First-principles data

compound; space group; case; method; remark; highest-frequency Γ mode without LO–TO splitting [cm^-1]; experiment
geikielite (MgTiO3); R-3; at 2.5 GPa; PET-MAD-S 1.6 (machine-learned potential); without LO-TO splitting; 705; MgTiO3 (R-3) at ambient pressure: highest zone-centre phonon = 714 cm⁻¹ (powder, 293 K, Raman spectroscopy)
AuAgIn3; C2; -; MACE-MPA-0 (machine-learned potential); without LO-TO splitting; 132; -
Cs2YAsSe; #187; -; PBE; without LO-TO splitting; 209; -
alpha-GeTe; R3m; +1.5% uniaxial strain along [11-20]; PBEsol; without LO-TO splitting; 117; unstrained GeTe (rhombohedral, R3m): highest zone-centre phonon = 122 cm⁻¹ (A1 mode, Raman)
Hg4S3Se; #156; -; Stillinger-Weber (force field); without LO-TO splitting; 345; -
Hg6S3SeTe2; #156; -; PET-OMAD-S (machine-learned potential); without LO-TO splitting; 262; -
AlBAs2; #187; -; PBE+D3(BJ); without LO-TO splitting; 573; -
Fe3IrPt3Ni; #10; -; MACE-MPA-0 (machine-learned potential); without LO-TO splitting; 253; -
Ti2BiAlO6; P4/mmm; -; MACE-MPA-0 (machine-learned potential); without LO-TO splitting; 675; -
Li2TiTa; #25; -; SevenNet-l3i5 (machine-learned potential); without LO-TO splitting; 442; -
Mo3Co2Ni; #65; -; PET-OMat-S (machine-learned potential); without LO-TO splitting; 237; -
In3GaS4; Cmmm; on the lattice of In3GaSe4; MACE-MPA-0 (machine-learned potential); without LO-TO splitting; 178; -